Simulation summary

Crystal & Symmetry & System & Theory & Remark & Result & experiment \\
\hline
La2ZrTiO7 & Imma & - & r2SCANh & - & calculated max. energy gap near E$_{F}$ 4.384 eV; calculated ε(lowest unoccupied) − ε(highest occupied) 4.384 eV & - \\
ThCs$_2$Br$_5$I & I4mm & - & DFT-HSE06 & - & calculated max. energy gap near E$_{F}$ 4.860 eV; calculated ε(lowest unoccupied) − ε(highest occupied) 4.860 eV & - \\
epsilon-FeSi & P213 & Ni substituting for Fe, 1 in 16 & MN15 & - & calculated max. energy gap near E$_{F}$ 2.468 eV; calculated ε(lowest unoccupied) − ε(highest occupied) 2.468 eV; net spin magnetic moment per cell 2 Bohr magnetons; max. atomic spin moment m$_{s}$ 0.689 Bohr magnetons & undoped FeSi (B20 cubic chiral, P213): band gap = 0.06 eV (single crystal, electrical resistivity) \\
H6AlO4I & C2/c & - & mTASK & - & calculated max. energy gap near E$_{F}$ 7.734 eV; calculated ε(lowest unoccupied) − ε(highest occupied) 7.734 eV & - \\
K2MnI5 & I4mm & neutral K vacancy, 32-atom cell & DFT-HSE06 & - & calculated max. energy gap near E$_{F}$ 2.137 eV; net spin magnetic moment per cell 15 Bohr magnetons; max. atomic spin moment m$_{s}$ 4.274 Bohr magnetons & - \\
K2NiF4-type Ca2SiO4 & I4/mmm & Hf substituting for Ca, 1 in 10 & RS-DDH & - & calculated max. energy gap near E$_{F}$ 4.709 eV; calculated ε(lowest unoccupied) − ε(highest occupied) 2.479 eV & - \\
trigonal ZrSn$_{3}$S$_{8}$ & P3m1 & Nb-for-Sn substitution (NbSn) (site 1 of 3), substitution level 1/9 & N12-SX & doubtful & calculated max. energy gap near E$_{F}$ 0.510 eV; net spin magnetic moment per cell 0.500 Bohr magnetons; max. atomic spin moment m$_{s}$ 0.255 Bohr magnetons & - \\
monoclinic Ag$_{2}$PbBr$_{4}$ & C2/m & S-for-Br substitution (SBr) (2-fold site), substitution level 1/16 & DFT-PBEsol & - & calculated max. energy gap near E$_{F}$ 2.081 eV; calculated ε(lowest unoccupied) − ε(highest occupied) 0.000 eV & - \\
tetragonal MgCdZn$_{6}$S$_{8}$ & P$\bar{4}$2m & neutral Zn vacancy (VZn) (site 2 of 3), periodic cell with 32 atoms & DFT (LDA) & doubtful: the moment doesn't fit the electron count, so bands are partly filled on this k-mesh & calculated max. energy gap near E$_{F}$ 1.822 eV; calculated ε(lowest unoccupied) − ε(highest occupied) 0.000 eV & - \\
zincblende beryllium selenide & - & I-for-Se substitution (ISe), dopant: I, 12.5% & vdW-DF3-opt1 & - & calculated max. energy gap near E$_{F}$ 1.733 eV; calculated ε(lowest unoccupied) − ε(highest occupied) 0.000 eV & undoped BeSe (F-43m): band gap = 4.0 eV \\
monoclinic CsKO & C2/m & neutral K on the Cs site (KCs), periodic cell with 36 atoms & r2SCAN-L & - & calculated max. energy gap near E$_{F}$ 0.649 eV; calculated ε(lowest unoccupied) − ε(highest occupied) 0.649 eV & - \\
rhombohedral SrIn$_{2}$SnO$_{6}$ & R3 & neutral In on the Sn site (InSn), periodic cell with 40 atoms & DFT-r2SCAN & - & calculated max. energy gap near E$_{F}$ 1.964 eV; calculated ε(lowest unoccupied) − ε(highest occupied) 0.000 eV & - \\
hexagonal MgMoN$_{2}$ & P6$_{3}$/mmc & - & HISS & - & calculated max. energy gap near E$_{F}$ 1.331 eV; calculated ε(lowest unoccupied) − ε(highest occupied) 1.331 eV & - \\
NaCl-type strontium oxide & - & - & revTPSS & - & calculated max. energy gap near E$_{F}$ 3.267 eV; calculated ε(lowest unoccupied) − ε(highest occupied) 3.267 eV & band gap = 5.77 eV \\
Ag2GeS3 & Cm & Be substituting for Ge, 1 in 6 & DFT-HSE06 & - & calculated max. energy gap near E$_{F}$ 1.155 eV; max. atomic spin moment m$_{s}$ 0.245 Bohr magnetons & undoped Ag2GeS3 (Cmc21): band gap = 1.98 eV (optical absorption edge) \\
tetragonal Ga$_{2}$Al$_{3}$N$_{5}$ & I4/mmm & - & DFT-r2SCAN & - & calculated max. energy gap near E$_{F}$ 2.626 eV; calculated ε(lowest unoccupied) − ε(highest occupied) 2.626 eV & Ga2Al3N5 (alloy, P63mc): band gap = 5.0 eV (film, 10 K, band-edge photoluminescence peak) \\
HfZrS4 & - & neutral S vacancy (next to 1 Hf and 2 Zr) in a sheet, 24-atom cell & DFT-r2SCAN & - & calculated max. energy gap near E$_{F}$ 1.778 eV; calculated ε(lowest unoccupied) − ε(highest occupied) 0.000 eV & - \\
TiSi2-type RuAl$_{2}$ & - & - & DFT-HSE06 & - & calculated max. energy gap near E$_{F}$ 0.600 eV; calculated ε(lowest unoccupied) − ε(highest occupied) 0.600 eV & band gap = 0.3 eV (polycrystal, 95% dense, Arrhenius fit of resistivity above 500 K) \\
monoclinic Ba$_{3}$V$_{4}$O$_{13}$ & C2/c & Br-for-O substitution (Br$_{\mathrm{O}}$) (site 1 of 7), substitution level 1/26 & DSH & doubtful & calculated max. energy gap near E$_{F}$ 2.914 eV & - \\
monoclinic Li$_{2}$LaYTe$_{4}$ & P2/m & Zn-for-Li substitution (ZnLi) (site 2 of 2), substitution level 1/8 & DFT-HSE06 & - & calculated max. energy gap near E$_{F}$ 1.345 eV; calculated ε(lowest unoccupied) − ε(highest occupied) 0.000 eV & - \\
orthorhombic GeSi$_{2}$ & Pmna & - & DFT-r2SCAN & doubtful: the k-points may have missed a band edge, or a crossing of bands & calculated max. energy gap near E$_{F}$ 0.651 eV; calculated ε(lowest unoccupied) − ε(highest occupied) 0.651 eV & - \\
InGa2Te3 & - & neutral Te vacancy (site 2 of 6) in a sheet, 36-atom cell & DFT-HSE06 & - & calculated max. energy gap near E$_{F}$ 1.881 eV; calculated ε(lowest unoccupied) − ε(highest occupied) 1.881 eV & - \\
MgZn7S7Te & P1 & neutral S vacancy (site 3 of 7), 32-atom cell & GW (G0W0@HSE06) & - & calculated max. energy gap near E$_{F}$ 2.339 eV; calculated ε(lowest unoccupied) − ε(highest occupied) 2.339 eV & - \\
cation-ordered rocksalt lithium orthoniobate & - & - & optPBE-vdW & - & calculated max. energy gap near E$_{F}$ 3.950 eV; calculated ε(lowest unoccupied) − ε(highest occupied) 3.950 eV & - \\
monoclinic AgGeAsO$_{5}$ & C2/c & - & r2SCAN+D3(BJ)-ATM & - & calculated max. energy gap near E$_{F}$ 1.080 eV; calculated ε(lowest unoccupied) − ε(highest occupied) 1.080 eV & - \\
monoclinic TlGe$_{3}$SbTe$_{5}$ & Cm & - & DFT-HSE06 & - & calculated max. energy gap near E$_{F}$ 0.700 eV; calculated ε(lowest unoccupied) − ε(highest occupied) 0.700 eV & - \\
rhombohedral Ba$_{3}$SeO$_{6}$ & R$\bar{3}$ & Sr-for-Ba substitution (SrBa) (6-fold site), substitution level 1/9 & LAK & - & calculated max. energy gap near E$_{F}$ 3.817 eV; calculated ε(lowest unoccupied) − ε(highest occupied) 3.817 eV & - \\
Ag$_{2}$BeGeS$_{4}$ & I$\bar{4}$, tetragonal & Bi substitutional on Ge, substitution level 1/4 & DFT-HSE06 & - & calculated max. energy gap near E$_{F}$ 1.231 eV; calculated ε(lowest unoccupied) − ε(highest occupied) 0.628 eV; net spin magnetic moment per cell 1 Bohr magnetons; max. atomic spin moment m$_{s}$ 0.141 Bohr magnetons & - \\
tetragonal yttrium orthovanadate & I4$_{1}$/amd & Nb-for-Y substitution (Nb$_{\mathrm{Y}}$), substitution level 1/6 & DFT-r2SCAN & - & calculated max. energy gap near E$_{F}$ 2.943 eV; calculated ε(lowest unoccupied) − ε(highest occupied) 0.167 eV & undoped YVO4 (I41/amd): band gap = 3.8 eV \\
stannite-type Cu$_{2}$HgSnSe$_{4}$ & - & Mn-for-Cu substitution (MnCu), substitution level 1/8 & HISS & doubtful: the moment doesn't fit the electron count, so bands are partly filled on this k-mesh & calculated max. energy gap near E$_{F}$ 0.665 eV; calculated ε(lowest unoccupied) − ε(highest occupied) 0.000 eV; net spin magnetic moment per cell 4.999 Bohr magnetons; max. atomic spin moment m$_{s}$ 4.590 Bohr magnetons & undoped Cu2HgSnSe4 (tetragonal, I-42m): band gap = 0.17 eV \\
SnS2 & R-3m & Be substituting for Sn (site 2 of 2), 1 in 12 & GW (G0W0@PBEsol) & - & calculated max. energy gap near E$_{F}$ 1.855 eV; calculated ε(lowest unoccupied) − ε(highest occupied) 1.855 eV & undoped SnS2 (CdI2 type, P-3m1): band gap = 2.22 eV (single crystal, 300 K, indirect, allowed transitions, optical absorption) \\
monoclinic CuSe$_{2}$Br & P2$_{1}$/c & Te-for-Se substitution (TeSe) (site 1 of 2), substitution level 1/16 & r2SCAN+D3(BJ)-ATM & - & calculated max. energy gap near E$_{F}$ 0.824 eV; calculated ε(lowest unoccupied) − ε(highest occupied) 0.824 eV & - \\